PtTe (R-3m): theory against experiment

Volume. Calculations give 22.15 Å³/atom with LDA, 22.81 Å³/atom with revTPSS, 24.73 Å³/atom with revPBE, 21.34 Å³/atom with HSE06+D3, 22.96 Å³/atom with SCAN, 23.65 Å³/atom with r²SCAN, 23.07 Å³/atom with PBE0, 22.48 Å³/atom with GGA-PBEsol, 26.92 Å³/atom with BLYP, 24.38 Å³/atom with optB88-vdW, 23.65 Å³/atom with SevenNet-l3i5 (machine-learned potential), 23.74 Å³/atom with GGA-PBE, 23.63 Å³/atom with the learned potential PET-MAD, at its own relaxed structure and not DFT's and 23.28 Å³/atom with r2SCANh. In the lab it is 22.65 Å³/atom (diffraction).

Lattice constant a. Calculations give 4.041 Å with RPBE, 3.954 Å with OFR2, 4.126 Å with vdW-DF2, 3.986 Å with PBE0, 4.044 Å with BEEF-vdW, 4.004 Å with GGA-PBE, 3.968 Å with r2SCAN+D4, 3.957 Å with GGA-PBEsol, 3.958 Å with r2SCAN+D3(BJ), 3.973 Å with vdW-DF-cx, 3.974 Å with r²SCAN, 3.964 Å with r2SCAN+rVV10, 3.946 Å with HSEsol and 3.935 Å with LDA. Experiment gives 3.961 Å (ZrCl-type rhombohedral, 200 K, hexagonal setting, single crystal x-ray diffraction).